Relaxed structures from a DFT study of interstitial Pt in HfZrO4 (Cmmm)

They can include metastable forms and reference structures, such as a clean host or a free molecule. Learned potentials proposed many of the starting structures, and made any amorphous part.

A periodic cell (Hf12O48PtZr12, charge +2), relaxed in r2SCAN with forces of up to 0.15 eV/Å left:
73
Lattice="6.855 -6.8707 0 -6.855 -6.8707 0 0 0 -9.7154" pbc="T T T"
O 1.376 -10.328 -9.702
O 1.398 -3.246 -9.485
Zr -3.12 -6.686 -8.193
O 0.045 -12.438 -8.081
Zr 0.001 -10.323 -8.082
O -3.137 -8.979 -8.079
O 3.482 -8.975 -8.114
Pt -5.105 -8.6 -8.102
O 0.013 -8.228 -8.089
Zr 3.496 -6.882 -8.118
O -0.079 -5.64 -8.125
O 3.449 -4.765 -8.121
O -3.279 -4.695 -8.078
O -0.219 -1.354 -8.122
Zr -0.24 -3.646 -8.013
O -4.757 -7.088 -6.715
O -1.332 -10.392 -6.46
O 1.352 -10.303 -6.486
Hf 3.394 -10.246 -6.454
O 2.12 -6.877 -6.5
O -2.022 -6.833 -6.461
O 4.785 -6.842 -6.459
Hf 0.072 -6.927 -6.438
Hf 6.794 -6.822 -6.438
O 1.313 -3.743 -6.423
Hf 3.427 -3.558 -6.444
O -1.367 -3.446 -6.371
O 0.075 -12.447 -4.856
O -3.448 -9.011 -4.904
Zr -3.379 -6.905 -4.888
O -3.462 -4.786 -4.901
O 0.055 -1.349 -4.9
Zr 0.002 -10.317 -4.849
O 3.455 -8.982 -4.844
O 0.046 -8.219 -4.846
Zr 3.419 -6.883 -4.843
O 0.011 -5.588 -4.833
O 3.479 -4.776 -4.81
Zr 0.07 -3.474 -4.814
O 1.386 -10.329 -3.258
O -4.74 -6.906 -3.288
O -2.066 -6.891 -3.305
O 4.815 -6.907 -3.255
Hf -3.393 -3.472 -3.257
Hf 0.035 -0.064 -3.251
Hf -3.392 -10.269 -3.24
O -1.319 -10.297 -3.23
Hf 0.034 -6.863 -3.229
O 2.112 -6.875 -3.232
O -1.293 -3.442 -3.177
O 1.382 -3.427 -3.199
O 0.019 -12.43 -1.676
Zr -3.432 -6.858 -1.67
O -3.375 -4.745 -1.652
Zr 0.082 -10.322 -1.647
O -3.418 -8.985 -1.585
O 3.449 -8.986 -1.64
O 0.045 -8.224 -1.644
Zr 3.491 -6.886 -1.639
O 0.108 -5.548 -1.586
O 3.424 -4.757 -1.631
Zr 0.025 -3.431 -1.599
O 0.092 -1.321 -1.581
O -1.989 -6.887 -0.118
O -4.672 -6.595 -0.058
Hf 0.067 -13.646 -0.044
Hf -3.294 -10.38 -0.05
O -1.287 -10.362 -0.03
Hf 3.425 -10.279 -0.046
Hf 0.102 -6.961 -0.036
O 2.145 -6.901 0.001
O 4.829 -6.814 -0.026
O -1.336 -3.5 -0.027

A periodic cell (Hf12O48PtZr12, charge +1, atomic moments summing to 0.9 μB), relaxed in r2SCAN with forces of up to 0.13 eV/Å left:
73
Lattice="6.855 -6.8707 0 -6.855 -6.8707 0 0 0 -9.7154" pbc="T T T"
O -1.412 -10.303 -9.652
Hf 3.363 -10.242 -9.7
O -2.069 -6.905 -9.687
O 4.753 -6.9 -9.701
Hf 6.806 -6.918 -9.687
Hf 0.024 -6.82 -9.682
Hf 3.349 -3.51 -9.693
O -1.387 -3.364 -9.693
O 1.264 -10 -9.645
O 0.018 -12.392 -8.142
Zr -0.01 -10.262 -8.066
O -3.481 -9.002 -8.114
O 3.434 -8.997 -8.063
O -0.051 -8.147 -8.071
Zr -3.448 -6.89 -8.109
Zr 3.394 -6.894 -8.086
O -0.005 -5.517 -8.094
O -3.507 -4.764 -8.145
O 3.391 -4.788 -8.092
Zr -0.047 -3.413 -8.093
O -0.02 -1.295 -8.078
Hf -0.018 -13.669 -6.485
O 1.322 -10.31 -6.456
O -4.795 -6.862 -6.5
O -2.109 -6.862 -6.504
Hf -0.027 -6.86 -6.473
O 2.059 -6.881 -6.479
O 4.763 -6.829 -6.488
Hf -3.456 -3.494 -6.481
O -1.378 -3.471 -6.478
O 1.324 -3.419 -6.492
Hf 3.402 -3.439 -6.491
O -1.371 -10.31 -6.449
O -3.43 -9.021 -4.887
O 3.413 -8.995 -4.897
O 0.009 -8.173 -4.851
Zr -3.466 -6.906 -4.885
Zr 3.421 -6.882 -4.877
O -0.008 -5.515 -4.865
O 3.387 -4.78 -4.866
Zr 0 -3.413 -4.881
O -0.045 -1.308 -4.92
O 0.033 -12.408 -4.818
Zr -0.037 -10.284 -4.849
O -3.479 -4.776 -4.826
O -1.397 -10.267 -3.259
Hf 3.456 -10.246 -3.287
O -4.751 -7.167 -3.293
O -2.06 -6.885 -3.312
O 4.767 -6.929 -3.268
Hf 0.031 -6.802 -3.269
Hf 3.366 -3.478 -3.275
O -1.352 -3.362 -3.277
Hf 0.005 -0.085 -3.283
O 1.31 -10.23 -3.188
O 2.083 -6.875 -3.237
O 1.311 -3.418 -3.228
O -0.247 -12.393 -1.651
Pt 1.744 -11.988 -1.693
Zr -3.227 -7.067 -1.658
Zr -0.225 -10.114 -1.57
O -3.351 -9.067 -1.606
O 3.4 -8.99 -1.636
O -0.124 -8.107 -1.633
Zr 3.455 -6.881 -1.634
O -0.026 -5.516 -1.616
O -3.118 -4.765 -1.629
O 3.403 -4.788 -1.633
Zr -0.076 -3.422 -1.613
O -0.027 -1.31 -1.612
O -4.775 -6.923 -0.069
O 2.076 -6.881 -0.016
O 1.298 -3.429 -0.014

A periodic cell (Hf12O48PtZr12), relaxed in r2SCAN with forces of up to 0.18 eV/Å left:
73
Lattice="6.855 -6.8707 0 -6.855 -6.8707 0 0 0 -9.7154" pbc="T T T"
O -1.367 -10.305 -9.68
Hf 3.376 -10.337 -9.689
Hf -3.464 -10.234 -9.685
O 4.809 -6.864 -9.702
O -2.053 -6.805 -9.694
O -1.368 -3.441 -9.708
Hf 0.05 -0.059 -9.689
O 1.32 -10.62 -9.626
O 2.142 -6.531 -9.626
O -0.046 -12.468 -8.074
Zr 0.003 -10.351 -8.076
O -3.434 -8.927 -8.1
O 3.364 -8.938 -8.146
O 0.073 -8.218 -8.141
Zr -3.395 -6.819 -8.097
Zr 3.456 -6.805 -8.084
O -0.033 -5.568 -8.073
O -3.37 -4.711 -8.057
O 3.486 -4.687 -8.068
Zr -0.014 -3.47 -8.094
O 0.029 -1.357 -8.098
Hf -3.416 -10.254 -6.475
O -1.344 -10.28 -6.465
O 1.352 -10.313 -6.47
Hf 3.427 -10.202 -6.483
O -2.06 -6.915 -6.479
Hf 0.02 -6.932 -6.492
O 4.793 -6.885 -6.463
O -4.761 -6.837 -6.487
O 2.1 -6.844 -6.473
O -1.351 -3.358 -6.478
O 1.349 -3.438 -6.484
Hf 0.011 -0.026 -6.475
O -0.029 -12.458 -4.88
Zr -3.421 -6.83 -4.87
Zr 3.451 -6.814 -4.852
O -0.027 -5.551 -4.924
O -3.374 -4.722 -4.927
O 3.474 -4.696 -4.882
Zr 0.004 -3.454 -4.868
Zr 0.003 -10.333 -4.847
O -3.434 -8.933 -4.842
O 3.373 -8.948 -4.81
O 0.057 -8.203 -4.827
O 0.029 -1.349 -4.845
O 1.334 -10.623 -3.305
Hf -3.454 -10.251 -3.259
O -1.362 -10.328 -3.254
Hf -6.814 -6.906 -3.259
O -2.072 -6.768 -3.278
Hf 0.028 -6.799 -3.277
O 2.131 -6.541 -3.299
Hf -3.454 -3.5 -3.282
O -1.354 -3.47 -3.258
O -4.748 -6.833 -3.231
O 4.803 -6.844 -3.237
O 1.339 -3.448 -3.234
O 3.568 -8.94 -1.651
Pt 1.587 -8.544 -1.732
O -0.365 -8.18 -1.657
O -0.067 -12.5 -1.608
Zr -0.138 -10.49 -1.592
O -3.43 -8.935 -1.622
Zr -3.349 -6.844 -1.62
Zr 3.532 -6.677 -1.6
O 0.015 -5.544 -1.618
O -3.409 -4.731 -1.613
O 3.529 -4.655 -1.608
Zr -0.052 -3.444 -1.62
O 0.029 -1.351 -1.623
Hf 0.069 -6.851 0.001
O -4.742 -6.839 -0.009
O 1.333 -3.441 -0.004

A periodic cell (Hf12O48PtZr12, charge -2), relaxed in r2SCAN with forces of up to 0.11 eV/Å left:
73
Lattice="6.855 -6.8707 0 -6.855 -6.8707 0 0 0 -9.7154" pbc="T T T"
O 1.343 -10.465 -9.657
Hf -6.783 -6.889 -9.71
O 4.809 -6.845 -9.699
Hf -3.429 -3.507 -9.699
O -1.325 -3.497 -9.654
Hf 3.388 -3.443 -9.686
O -1.372 -10.306 -9.621
O 2.123 -6.639 -9.593
O -2.048 -6.606 -9.508
O 0.052 -8.214 -8.16
O 0.028 -12.442 -8.076
Zr 0.059 -10.325 -8.061
O 3.42 -8.961 -8.133
O -3.425 -8.949 -8.112
Zr -3.462 -6.823 -8.086
Zr 3.464 -6.842 -8.088
O 0.044 -5.554 -8.115
Zr 0.027 -3.484 -8.086
O 0.03 -1.339 -8.105
O -3.457 -4.714 -8.009
O 3.453 -4.711 -8.045
O -1.318 -10.299 -6.471
Hf -3.381 -10.238 -6.47
Hf 3.449 -10.219 -6.46
O -4.801 -6.854 -6.465
O -2.088 -6.894 -6.483
Hf 0 -6.869 -6.52
O 2.105 -6.904 -6.466
O 4.804 -6.868 -6.474
O -1.325 -3.379 -6.477
O 1.383 -3.404 -6.471
Hf -0.005 -0.023 -6.467
O 1.365 -10.255 -6.439
O -0.018 -12.43 -4.878
O -0.064 -8.182 -4.922
O 0.022 -5.526 -4.947
O -3.406 -4.724 -4.923
O 3.503 -4.705 -4.91
Zr 0.039 -3.455 -4.864
Zr 0.007 -10.271 -4.825
O -3.421 -8.961 -4.814
O 3.447 -8.962 -4.796
Zr -3.484 -6.841 -4.849
Zr 3.477 -6.831 -4.835
O 0.028 -1.325 -4.829
O -2.089 -6.624 -3.401
O 2.132 -6.479 -3.38
O 1.377 -10.634 -3.322
O -1.375 -10.329 -3.254
O -1.317 -3.498 -3.279
O -4.724 -6.881 -3.19
O 4.802 -6.859 -3.211
Hf -6.786 -6.842 -3.227
Hf -0.031 -6.844 -3.247
Hf -3.382 -3.536 -3.232
Hf 3.387 -3.478 -3.238
O 1.338 -3.441 -3.223
Pt 1.505 -8.603 -2.264
O -0.02 -12.417 -1.593
Zr -0.182 -10.347 -1.56
O -3.483 -9.018 -1.616
O -1.047 -7.926 -1.569
Zr -3.055 -6.978 -1.586
Zr 3.397 -6.856 -1.588
O 0.045 -5.501 -1.625
O -3.351 -4.797 -1.601
O 3.49 -4.74 -1.587
Zr -0.064 -3.421 -1.605
O 0.01 -1.323 -1.619
O 3.762 -9.039 -1.539
Hf 0.052 -6.929 -0.094
O -4.707 -6.89 -0.043
O 1.337 -3.424 -0.008

A periodic cell (Hf12O48PtZr12, charge -3, atomic moments summing to 0.7 μB), relaxed in r2SCAN with forces of up to 0.29 eV/Å left:
73
Lattice="6.855 -6.8707 0 -6.855 -6.8707 0 0 0 -9.7154" pbc="T T T"
O -1.231 -10.211 -9.669
O -2.102 -6.834 -9.706
O 1.425 -3.497 -9.704
Pt 5.039 -8.465 -8.895
O -3.4 -9.003 -8.15
O 0.072 -12.327 -8.054
Zr 0.389 -10.15 -8.082
O 2.449 -9.196 -8.051
O -0.033 -8.12 -8.105
Zr -3.526 -6.914 -8.114
Zr 3.317 -6.851 -8.056
O 0.061 -5.537 -8.053
O -3.398 -4.782 -8.114
Zr 0.063 -3.431 -8.082
O 3.301 -4.749 -7.95
O 0.279 -1.259 -8.029
Hf 3.456 -10.254 -6.562
Hf -0.026 -13.656 -6.473
Hf -3.367 -10.227 -6.494
O -1.279 -10.241 -6.55
O -2.09 -6.871 -6.507
Hf -0.024 -6.848 -6.452
O 2.053 -6.889 -6.375
O -4.765 -6.824 -6.428
O 4.766 -6.726 -6.392
O -1.315 -3.586 -6.412
O 1.372 -3.396 -6.431
O 1.367 -10.509 -6.279
Zr -0.073 -10.325 -4.869
O 3.487 -8.957 -4.915
O -3.39 -8.926 -4.876
O -0.018 -8.196 -4.863
Zr -3.38 -6.812 -4.86
O -3.384 -4.746 -4.903
Zr -0.019 -3.417 -4.858
O -0.029 -1.308 -4.9
O -0.035 -12.427 -4.801
Zr 3.443 -6.825 -4.797
O 0.018 -5.552 -4.822
O 3.466 -4.709 -4.848
O 1.328 -10.285 -3.281
O -4.753 -6.904 -3.257
Hf -3.429 -3.444 -3.281
O 1.355 -3.341 -3.279
O -1.372 -10.28 -3.223
Hf -3.449 -10.238 -3.236
O -2.054 -6.883 -3.226
Hf 0.06 -6.882 -3.229
O 2.11 -6.89 -3.194
O 4.797 -6.918 -3.184
O -1.329 -3.383 -3.214
Hf 0.02 -0.052 -3.24
O 3.273 -4.76 -1.791
O -0.018 -12.385 -1.726
O 3.279 -9.009 -1.74
O 0.064 -5.545 -1.679
O -3.402 -4.781 -1.702
Zr -0.011 -10.256 -1.642
O -3.365 -9.02 -1.558
O 0.006 -8.161 -1.583
Zr -3.429 -6.896 -1.608
Zr 0.105 -3.408 -1.594
O 0.059 -1.279 -1.588
Zr 3.527 -6.928 -1.495
O 1.362 -10.512 -0.168
O 4.641 -5.846 -0.062
O -1.268 -3.766 -0.14
Hf -0.096 -13.499 -0.013
Hf 3.43 -10.274 -0.029
O -4.81 -6.781 -0.041
Hf -0.037 -6.772 -0.007
O 2.039 -6.817 -0.015
Hf 3.624 -3.75 -0.012

A periodic cell (Hf12O48PtZr12, charge -3, atomic moments summing to 0.8 μB), relaxed in r2SCAN with forces of up to 0.18 eV/Å left:
73
Lattice="6.855 -6.8707 0 -6.855 -6.8707 0 0 0 -9.7154" pbc="T T T"
O 1.259 -10.334 -9.664
O 2.095 -6.91 -9.674
Hf -6.816 -6.843 -9.707
O -4.717 -6.797 -9.639
O 1.283 -3.399 -9.628
O -0.031 -12.373 -8.101
Zr -0.124 -10.288 -8.101
O -3.443 -8.951 -8.099
O 3.411 -9.004 -8.108
O -0.041 -8.18 -8.097
Zr 3.444 -6.874 -8.097
Zr -3.317 -6.849 -8.099
O -0.073 -5.525 -8.098
O -3.4 -4.769 -8.104
O 3.449 -4.758 -8.1
Zr -0.124 -3.4 -8.086
O -0.023 -1.294 -8.097
O 1.252 -10.332 -6.541
Hf 3.35 -10.32 -6.485
O 2.095 -6.912 -6.513
Hf -6.816 -6.833 -6.495
O -4.721 -6.814 -6.549
Hf 0.057 -6.84 -6.467
O 1.264 -3.391 -6.537
Hf 3.321 -3.41 -6.483
O -1.418 -10.267 -6.448
O -2.055 -6.901 -6.426
O 4.809 -6.94 -6.444
O -1.42 -3.364 -6.415
O 3.213 -4.809 -5.062
O 3.074 -9.057 -4.959
O 0.341 -1.242 -4.995
O -0.032 -12.354 -4.907
Zr -0.03 -10.21 -4.883
Zr -3.473 -6.984 -4.86
O 0.045 -5.506 -4.93
O -3.513 -4.815 -4.907
O -3.453 -9.06 -4.819
O -0.004 -8.138 -4.833
Zr 3.499 -6.946 -4.774
Zr -0.014 -3.308 -4.798
O -4.8 -6.793 -3.252
O 4.543 -5.792 -3.266
Hf 3.502 -3.848 -3.254
Hf -3.547 -3.568 -3.267
Hf -0.032 -13.557 -3.244
O 1.263 -10.401 -3.25
O -1.354 -10.202 -3.242
O -2.117 -6.875 -3.239
O 2.023 -6.821 -3.243
Hf -0.024 -6.695 -3.245
O -1.397 -3.968 -3.248
O 1.382 -3.57 -3.246
Pt -1.662 -1.749 -3.076
O -3.454 -9.055 -1.666
O 0.001 -8.142 -1.651
Zr 3.515 -6.919 -1.704
O -0.034 -12.36 -1.583
Zr -0.018 -10.211 -1.609
Zr -3.492 -6.981 -1.624
O 0.054 -5.52 -1.552
O -3.519 -4.811 -1.603
Zr 0.038 -3.351 -1.649
O 3.084 -9.053 -1.538
O 0.412 -1.248 -1.475
O 3.233 -4.795 -1.437
O -2.059 -6.901 -0.061
O -1.405 -3.381 -0.057
O -1.409 -10.263 -0.043
Hf 3.361 -10.329 -0.021
Hf 0.056 -6.853 -0.01
O 4.814 -6.927 -0.013
Hf 3.338 -3.402 -0.003

A periodic cell (Hf12O48PtZr12, charge -4), relaxed in r2SCAN with forces of up to 0.35 eV/Å left:
73
Lattice="6.855 -6.8707 0 -6.855 -6.8707 0 0 0 -9.7154" pbc="T T T"
Hf 0.01 -6.877 -9.694
O -2.064 -6.92 -9.57
O 4.756 -6.815 -9.649
O 1.369 -3.528 -9.603
O -1.354 -3.384 -9.641
O -1.325 -10.497 -9.514
O 3.413 -4.76 -8.152
O 0.113 -12.397 -8.076
Zr 0.13 -10.314 -8.099
O -3.445 -8.98 -8.134
O 3.403 -8.964 -8.09
O 0.026 -8.209 -8.095
Zr -3.508 -6.873 -8.064
Zr 3.361 -6.845 -8.106
O 0.024 -5.548 -8.069
O -3.474 -4.75 -8.082
Zr -0.005 -3.41 -8.066
O 0.03 -1.285 -8.129
Hf -3.359 -10.337 -6.53
O -1.275 -10.32 -6.516
O -2.129 -6.895 -6.496
Hf -0.069 -6.892 -6.463
O 2.053 -6.887 -6.46
Hf 6.822 -6.861 -6.501
O 4.728 -6.805 -6.538
O -1.322 -3.378 -6.457
O 1.416 -10.266 -6.443
O -4.803 -6.956 -6.407
Hf -3.343 -3.441 -6.45
O 1.396 -3.349 -6.421
O -3.168 -9.042 -4.988
O -0.173 -5.499 -5.044
O -0.296 -1.238 -4.967
O 0.036 -12.377 -4.922
Zr 3.431 -6.922 -4.88
O -3.397 -4.778 -4.906
O 3.404 -4.805 -4.94
Zr 0.075 -10.215 -4.834
O 3.433 -9.008 -4.826
O 0.044 -8.112 -4.803
Zr -3.435 -6.995 -4.788
Zr 0.11 -3.342 -4.72
O -1.356 -10.465 -3.4
Hf -0.026 -13.655 -3.299
O -2.003 -6.791 -3.275
O 4.762 -6.796 -3.274
Hf 0.141 -6.466 -3.253
O 1.177 -4.494 -3.276
Hf 3.404 -3.551 -3.265
O 1.314 -10.274 -3.19
O 2.14 -6.945 -3.23
O -4.736 -6.432 -3.242
Hf -3.46 -3.571 -3.217
O -1.384 -3.477 -3.231
Pt -5.055 -8.595 -2.644
O 0.063 -8.083 -1.657
Zr 0.119 -3.4 -1.653
O -0.094 -12.336 -1.633
Zr -0.351 -10.113 -1.606
O 3.465 -9.004 -1.637
Zr -3.213 -6.959 -1.603
Zr 3.517 -6.923 -1.613
O 3.445 -4.806 -1.602
O -2.43 -9.179 -1.534
O -3.349 -4.774 -1.55
O -0.284 -1.232 -1.489
O -0.179 -5.519 -1.45
Hf -3.435 -10.261 -0.069
O 1.324 -10.234 -0.078
Hf 0.012 -13.625 -0.038
O 2.088 -6.878 -0.047
O -4.748 -6.831 -0.019
Hf -3.42 -3.429 -0.009

A periodic cell (Hf12O48PtZr12, charge -4), relaxed in r2SCAN with forces of up to 0.22 eV/Å left:
73
Lattice="6.855 -6.8707 0 -6.855 -6.8707 0 0 0 -9.7154" pbc="T T T"
O -1.319 -10.386 -9.682
O 4.697 -6.941 -9.667
O -2.124 -6.861 -9.649
O -1.261 -3.389 -9.643
O -0.002 -12.484 -8.113
Zr 0.039 -10.357 -8.116
O -3.483 -8.988 -8.11
O 3.41 -8.959 -8.112
O 0.048 -8.238 -8.111
Zr -3.522 -6.856 -8.108
Zr 3.316 -6.875 -8.112
O 0.018 -5.559 -8.111
O -3.425 -4.753 -8.109
O 3.395 -4.773 -8.111
Zr 0.134 -3.462 -8.11
O 0.053 -1.381 -8.111
O -2.127 -6.858 -6.567
O 4.696 -6.939 -6.559
O -1.264 -3.399 -6.569
O -1.318 -10.388 -6.543
O 1.407 -10.419 -6.465
Hf -3.344 -10.306 -6.479
Hf -0.085 -6.885 -6.487
O 2.035 -6.863 -6.452
Hf -3.372 -3.417 -6.504
Hf -0.045 -0.071 -6.489
O -4.825 -6.831 -6.432
O 1.395 -3.502 -6.434
O -0.171 -8.288 -5.072
O -3.021 -4.708 -5.056
O -0.364 -12.537 -4.996
O -3.366 -8.975 -4.949
O 3.423 -8.947 -4.91
Zr 3.43 -6.805 -4.888
Zr -0.022 -3.576 -4.874
O -0.079 -1.419 -4.904
Zr 0.104 -10.435 -4.771
Zr -3.416 -6.771 -4.788
O -0.007 -5.66 -4.833
O 3.444 -4.732 -4.845
O -1.399 -10.266 -3.254
Hf -3.433 -10.136 -3.253
O 1.141 -9.272 -3.263
O -4.844 -7.475 -3.26
Hf 0.096 -7.344 -3.256
O -2.004 -7.094 -3.25
O 4.709 -6.98 -3.253
O 2.094 -6.801 -3.254
O 1.331 -3.485 -3.25
O -1.339 -3.419 -3.259
Hf -0.09 -0.115 -3.26
Hf 3.452 -10.173 -3.249
Pt -5.035 -5.206 -3.236
Zr 0.117 -10.436 -1.745
Zr -3.408 -6.773 -1.711
O -0.006 -5.659 -1.672
O 3.447 -4.731 -1.663
O -3.371 -8.976 -1.558
O 3.419 -8.948 -1.595
Zr 3.427 -6.805 -1.62
Zr -0.037 -3.58 -1.632
O -0.079 -1.419 -1.609
O -0.355 -12.534 -1.512
O -0.16 -8.287 -1.437
O -2.982 -4.703 -1.449
O 2.035 -6.86 -0.055
O -4.822 -6.831 -0.071
O 1.391 -3.503 -0.073
O 1.411 -10.422 -0.038
Hf -3.346 -10.306 -0.027
Hf -0.084 -6.887 -0.021
Hf -3.371 -3.424 0
Hf -0.045 -0.075 -0.025

A periodic cell (Hf12O48PtZr12, charge -4, atomic moments summing to 1.5 μB), relaxed in r2SCAN with forces of up to 0.25 eV/Å left:
73
Lattice="6.855 -6.8707 0 -6.855 -6.8707 0 0 0 -9.7154" pbc="T T T"
O -4.781 -6.871 -9.711
Hf -0.012 -6.876 -9.696
O -2.073 -6.933 -9.591
O 4.743 -6.811 -9.64
O 1.377 -3.461 -9.642
O -1.345 -3.38 -9.648
O -1.306 -10.472 -9.528
O 0.093 -12.403 -8.06
Zr 0.147 -10.319 -8.095
O -3.429 -8.989 -8.134
O 3.406 -8.977 -8.094
O 0.035 -8.215 -8.095
Zr -3.493 -6.877 -8.066
Zr 3.358 -6.857 -8.099
O 0.032 -5.543 -8.075
O -3.464 -4.756 -8.084
O 3.426 -4.772 -8.147
Zr 0.01 -3.413 -8.063
O 0.007 -1.29 -8.112
Hf -3.346 -10.322 -6.533
O -1.258 -10.326 -6.527
O -2.115 -6.91 -6.502
Hf -0.07 -6.903 -6.462
O 2.056 -6.903 -6.46
Hf 6.835 -6.865 -6.472
O 4.733 -6.85 -6.523
O -1.308 -3.367 -6.458
O 1.41 -3.34 -6.451
O 1.424 -10.27 -6.434
O -4.798 -6.958 -6.408
Hf -3.335 -3.446 -6.449
O -0.133 -5.488 -5.063
O -3.109 -9.062 -4.999
O 3.385 -4.821 -4.961
O -0.006 -12.365 -4.918
Zr 3.423 -6.945 -4.875
O -3.373 -4.777 -4.914
O -0.237 -1.235 -4.903
Zr 0.066 -10.209 -4.84
O 3.432 -9.02 -4.818
O 0.038 -8.111 -4.799
Zr -3.423 -7.004 -4.752
Zr 0.127 -3.35 -4.739
O -1.35 -10.464 -3.371
O 4.751 -6.753 -3.277
O -1.973 -6.699 -3.277
O -4.797 -6.363 -3.284
Hf 3.416 -3.611 -3.297
Hf -0.025 -13.606 -3.25
O 1.313 -10.272 -3.189
O 2.137 -6.937 -3.223
Hf 0.124 -6.446 -3.244
O 1.141 -4.482 -3.249
Hf -3.458 -3.599 -3.221
O -1.374 -3.45 -3.226
Pt -5 -8.635 -2.77
O 0.044 -8.082 -1.664
O -0.087 -12.324 -1.6
Zr -0.32 -10.105 -1.609
O 3.466 -9.016 -1.643
Zr -3.287 -6.979 -1.635
Zr 3.515 -6.941 -1.609
O 3.436 -4.81 -1.596
Zr 0.085 -3.38 -1.642
O -2.535 -9.16 -1.529
O -3.363 -4.787 -1.546
O -0.344 -1.203 -1.519
O -0.169 -5.501 -1.426
Hf -3.411 -10.283 -0.051
O 1.335 -10.238 -0.081
Hf 0 -13.655 -0.014
O 2.084 -6.891 -0.043
Hf -3.416 -3.434 -0.011

A periodic cell (Hf12O48PtZr12), relaxed in r2SCAN with forces of up to 0.18 eV/Å left:
73
Lattice="6.855 -6.8707 0 -6.855 -6.8707 0 0 0 -9.7154" pbc="T T T"
O 1.359 -10.341 -9.713
O 2.138 -6.863 -9.714
O 0.036 -12.447 -8.102
Zr -0.034 -10.337 -8.102
O -3.135 -8.977 -8.104
O 3.451 -8.958 -8.101
Pt -5.1 -8.604 -8.104
O 0.044 -8.246 -8.101
Zr 3.53 -6.867 -8.101
Zr -3.268 -6.691 -8.102
O -0.054 -5.656 -8.1
O 3.459 -4.758 -8.1
O -3.305 -4.678 -8.102
Zr -0.088 -3.642 -8.099
O -0.211 -1.358 -8.1
O -1.334 -10.373 -6.46
O 1.358 -10.342 -6.489
Hf 3.422 -10.265 -6.457
O -2.021 -6.87 -6.466
Hf 0.075 -6.941 -6.457
O 2.137 -6.864 -6.489
Hf -6.768 -6.839 -6.453
O 4.832 -6.833 -6.461
O -1.339 -3.465 -6.466
Hf 3.411 -3.492 -6.455
O -4.698 -6.543 -6.403
O 1.338 -3.782 -6.404
Zr 0.019 -10.357 -4.857
O -3.459 -8.965 -4.907
O 3.445 -8.953 -4.873
O 0.051 -8.252 -4.872
Zr -3.381 -6.833 -4.859
Zr 3.478 -6.847 -4.858
Zr 0.021 -3.502 -4.856
O 0.102 -1.368 -4.908
O -0.008 -12.461 -4.812
O -0.011 -5.621 -4.836
O -3.351 -4.712 -4.836
O 3.501 -4.743 -4.815
O -1.328 -10.259 -3.243
O 1.373 -10.336 -3.243
Hf -3.406 -10.236 -3.243
O -4.731 -6.868 -3.244
O -2.037 -6.906 -3.243
Hf 0.035 -6.927 -3.243
O 2.124 -6.868 -3.244
O 4.824 -6.946 -3.243
O 1.372 -3.466 -3.242
Hf -3.394 -3.407 -3.243
O -1.322 -3.426 -3.243
Hf 0.048 -0.098 -3.244
O -0.006 -12.461 -1.673
O -0.008 -5.621 -1.651
O -3.348 -4.713 -1.65
O 3.504 -4.744 -1.675
Zr 0.018 -10.357 -1.629
O -3.46 -8.966 -1.579
O 3.445 -8.953 -1.614
O 0.051 -8.251 -1.613
Zr -3.38 -6.832 -1.629
Zr 3.477 -6.848 -1.63
Zr 0.023 -3.501 -1.626
O 0.1 -1.369 -1.579
O -4.698 -6.552 -0.083
O 1.339 -3.791 -0.083
O -1.335 -10.374 -0.026
Hf 3.422 -10.264 -0.029
O -2.019 -6.867 -0.021
Hf 0.074 -6.938 -0.03
Hf -6.77 -6.839 -0.034
O 4.831 -6.833 -0.026
O -1.337 -3.464 -0.019
Hf 3.41 -3.495 -0.033

A periodic cell (Hf12O48PtZr12, charge -2), relaxed in r2SCAN with forces of up to 0.15 eV/Å left:
73
Lattice="6.855 -6.8707 0 -6.855 -6.8707 0 0 0 -9.7154" pbc="T T T"
Hf 0.024 -13.651 -9.708
Hf 0.055 -6.848 -9.696
O 4.773 -6.799 -9.668
O -4.75 -6.71 -9.67
O -1.361 -3.449 -9.707
O -2.036 -6.86 -9.623
O 1.324 -3.647 -9.605
O -1.359 -10.557 -9.517
O -3.463 -8.954 -8.164
Zr 0.056 -10.34 -8.094
O 3.413 -8.959 -8.118
O 0.022 -8.215 -8.123
Zr -3.47 -6.841 -8.07
Zr 3.42 -6.819 -8.099
O -0.004 -5.58 -8.055
O -3.442 -4.725 -8.084
O 3.405 -4.746 -8.124
Zr -0.015 -3.448 -8.097
O 0.025 -1.33 -8.142
O 0.052 -12.448 -8.019
Hf -3.406 -10.301 -6.529
O -1.319 -10.272 -6.494
O 1.392 -10.309 -6.472
Hf 3.452 -10.271 -6.474
O -2.092 -6.869 -6.481
Hf -0.032 -6.924 -6.48
O 2.064 -6.888 -6.482
O 4.77 -6.917 -6.487
O -1.358 -3.423 -6.488
O 1.342 -3.394 -6.474
Hf -0.003 -0.074 -6.472
O -4.776 -6.908 -6.447
O 3.424 -4.768 -4.951
O -0.012 -12.436 -4.932
Zr 0.075 -10.32 -4.856
O -3.341 -8.985 -4.94
Zr 3.406 -6.845 -4.873
O -0.06 -5.587 -4.923
O -3.382 -4.736 -4.891
O 3.414 -8.971 -4.835
O 0.019 -8.201 -4.824
Zr -3.421 -6.899 -4.833
Zr -0.032 -3.458 -4.847
O -0.004 -1.328 -4.809
O -1.326 -10.515 -3.404
O 1.307 -3.827 -3.393
Hf -3.385 -10.318 -3.259
O -2.032 -6.839 -3.268
O 4.762 -6.799 -3.287
O -4.787 -6.516 -3.338
Hf -0.027 -13.622 -3.241
O 1.313 -10.288 -3.197
Hf 3.377 -10.338 -3.233
Hf 0.059 -6.812 -3.25
O 2.107 -6.847 -3.232
O -1.356 -3.433 -3.221
Pt -4.925 -8.559 -2.289
O -0.065 -12.364 -1.612
Zr -0.352 -10.182 -1.59
O -2.376 -9.211 -1.558
O 3.434 -8.974 -1.63
O 0.076 -8.144 -1.627
Zr 3.509 -6.875 -1.615
Zr -3.221 -6.845 -1.572
O -0.046 -5.553 -1.595
O -3.377 -4.756 -1.602
O 3.41 -4.784 -1.636
Zr 0.05 -3.44 -1.6
O -0.301 -1.254 -1.545
O 1.297 -10.277 -0.057
Hf -3.458 -10.242 -0.093
Hf 3.379 -10.288 -0.009
O 2.108 -6.867 -0.021
